Simulation summary

InGaO3 (space group I4/mcm), at 6 GPa by DFT (PBE) → average volume per atom 10.8 A^3/atom; vs experimental value: InGaO3 (P63/mmc) at ambient pressure: volume = 11.42 Å³/atom (diffraction)
ordered Zr₀.₂₅Ti₀.₇₅O₂ (space group Cm), -3% biaxial strain in the (010) plane by SevenNet-0+D3(BJ) (machine-learned potential) → average volume per atom 11.9 A^3/atom
cubic Cs₂ZrI₆, -1.6% biaxial strain in the (001) plane by PET-OMAD-S (machine-learned potential) → average volume per atom 41.5 A^3/atom
ordered Sn₀.₅Si₀.₅O₂ (space group P321) by r2SCAN meta-GGA → average volume per atom 19.4 A^3/atom
ordered Ga₀.₂Al₀.₈As (space group R3m) by DFT (PBEsol) → average volume per atom 22.8 A^3/atom
Ga4SbAs3 (space group P-43m) by r2SCAN+D3(BJ) → average volume per atom 23.9 A^3/atom
ordered Cd₀.₅Zn₀.₅Se₀.₇₅Te₀.₂₅ (space group Pmm2) by DFT (PBE) → average volume per atom 28.0 A^3/atom
WMoSe2Te2 (space group Cm) by rev-vdW-DF2 → average volume per atom 23.1 A^3/atom